- PbCdSe₂ (R3m, no. 160): rev-vdW-DF2 lattice constant a 4.237 angstrom, c-axis lattice parameter 23.42 angstrom, mass per unit volume 6.534 g/cm3, average distance from each atom to its closest neighbor 2.724 angstrom
- PbBi2ZrO6 (R3), R3 order with 40% unlike pairs: LDA cell volume per atom 14.9 Å³ per atom
- MnReS₄ (P1̄, no. 2): PBE calculated band gap 0.66 eV
- TeI (Aea2, no. 41): r2SCAN+D3(BJ) cell volume per atom 38.2 Å³ per atom [experimental value: TeI (P-1): volume 38.41 Å³/atom (diffraction)]
- ordered Cd₀.₅Zn₀.₅S (R3m, no. 160), -1% biaxial strain in the (10-10) plane: PBEsol E(ε) − E(0) 1.676 meV atom⁻¹, average in-plane normal stress (+ tensile, − compressive) -1.070 GPa
- Ru₂PtNi (P3m1, no. 156), -1% biaxial strain in the (0001) plane: r2SCAN calculated band gap 0.00 eV
- AlCl3, sheet, -1% biaxial strain in its plane: GLLB-SC calculated E_g^dir 9.160 eV
- MgCNi₃ (Pm3̄m, no. 221): r2SCAN (remark: without LO-TO splitting) highest optical phonon frequency at Γ 592 1/cm